## Ta₂Mn₃Sn in P6₃/mmc
DFT (r2SCAN) results
electrons per atom (filled shells, Sn 5p): 3.2
band centre from the Fermi level (filled shells, Sn 5p): -4.00 eV

## Cs2TlPbBr6 in P21/c
r2SCAN+rVV10 results
calculated band gap: 0.0 eV

## RbCr₂F₁₂ in P1
hybrid DFT (HSE06) results
calculated band gap: 0.1 eV

## RuBrF₃ in Cmmm
r2SCAN+rVV10 results
mean Bader basin volume (Ru): 11.9 Å³
mean Bader basin volume (Br): 25.8 Å³
mean Bader basin volume (F): 14.8 Å³

## C10H18O4 in P-1
r2SCAN+rVV10 results
elastic constant (C11): 15.7 GPa
elastic constant (C12): 11.7 GPa
elastic constant (C13): 9.6 GPa
elastic constant (C22): 28.0 GPa
elastic constant (C23): 11.3 GPa
elastic constant (C33): 27.7 GPa

## Cu₃Fe(PO₄)₄ in Pm
r2SCAN+U results
energy of formation: -1.7 eV per atom

## MnTiO₃ in P-1
r2SCAN+U results
volume: 11 Å³ per atom
lab value: MnTiO3 (R-3): volume = 10.89 Å³/atom (diffraction)

## RbTlCaCl₆ in P312
r2SCAN+rVV10 results
distance to the next valence band: 0.00 eV

## La₄Ir₂Pd in C2/m
DFT (r2SCAN) results
absorption of a small sphere in water (400 to 700 nm): 16 μm²/μm³
absorption of a small sphere in water (700 to 1350 nm): 6.8 μm²/μm³

## MnCO3 in Pnma
hybrid DFT (HSE06) results
calculated least direct gap: 5.41 eV

## TiMo₂Si₆ in C222
DFT (r2SCAN) results
interband ε2 (3 eV): 19
interband ε2 (5 eV): 23

## Ti2AlN in P63/mmc
DFT (r2SCAN) results
mean interband ε2 from 800 to 2500 nm: 25

## MgCrF₄ in C2/c
r2SCAN+U results
bulk modulus: 63 GPa

## Fe2Ni3Zn in P4/mmm
DFT (r2SCAN) results
elastic constant (C11): 306 GPa
elastic constant (C12): 82.8 GPa
elastic constant (C13): 155 GPa
elastic constant (C33): 265 GPa
elastic constant (C44): 118 GPa
elastic constant (C66): 46.4 GPa

## ordered BaIn₀.₅Ga₂Al₁.₅ in P-4m2
DFT (r2SCAN) results
quadrupole coupling size (In): 167 MHz
highest NQR line (In): 27.9 MHz

## CeNi₂Sn₂ in I4/mmm
DFT (r2SCAN) results
reflectance (450 nm): 39 %
reflectance (550 nm): 35 %
reflectance (633 nm): 41 %
reflectance (650 nm): 43 %

## Ca2NbMoO6 in P21/c
r2SCAN+U results
electron mass (along b): 0.58 m_e
electron mass (along a): 0.90 m_e
electron mass (normal to the ab plane): 16 m_e

## Hf₂AuSb₃ in P-4m2
DFT (r2SCAN) results
plasma frequency: 4.41 eV
rms Fermi velocity: 6.08 ×10⁵ m/s
resistivity times mean free path: 17.7 ×10⁻¹⁶ Ω m²
lowest plasma frequency: 2.41 eV
highest plasma frequency: 5.12 eV
resistivity times mean free path along best axis: 14.3 ×10⁻¹⁶ Ω m²

## K₈As₂O in P-1
r2SCAN+rVV10 results
volume: 37 Å³ per atom

## TlCuHfS₃ in Cmcm
DFT (r2SCAN) results
elastic constant (C11): 124 GPa
elastic constant (C12): 23.4 GPa
elastic constant (C13): 19.9 GPa
elastic constant (C22): 57.9 GPa
elastic constant (C23): 22.7 GPa
elastic constant (C33): 151 GPa

## BaMgFeF7 in P21/c
r2SCAN+U results
quadrupole coupling size (Mg): 5.85 MHz
highest NQR line (Mg): 1.75 MHz
field gradient Vzz (Fe): -2.27 ×10²¹ V/m²
field gradient's asymmetry (Fe): 0.03

## Ti₆CoNi₂ in Amm2
DFT (r2SCAN) results
interband ε2 (0.5 eV): 49
interband ε2 (0.75 eV): 45
interband ε2 (1 eV): 43
interband ε2 (1.25 eV): 36
interband ε2 (1.5 eV): 28
interband ε2 (2 eV): 23

## KNaRuF₆ in P-31c
DFT (r2SCAN) results
quadrupole coupling size (Na): 1.58 MHz
highest NQR line (Na): 0.792 MHz
field gradient Vzz (Ru): 25.6 ×10²¹ V/m²
field gradient's asymmetry (Ru): 0.06
quadrupole coupling size (Ru): 284 MHz
highest NQR line (Ru): 85.2 MHz

## Cs₄Zn₂PbSn in Amm2
DFT (r2SCAN) results
electrons per atom (filled shells, Cs 5p): 6.0
band centre from the valence band top (filled shells, Cs 5p): -10.29 eV
electrons per atom (filled shells, Zn 3d): 10
band centre from the valence band top (filled shells, Zn 3d): -7.11 eV
electrons per atom (filled shells, Pb 6s): 1.8
band centre from the valence band top (filled shells, Pb 6s): -8.03 eV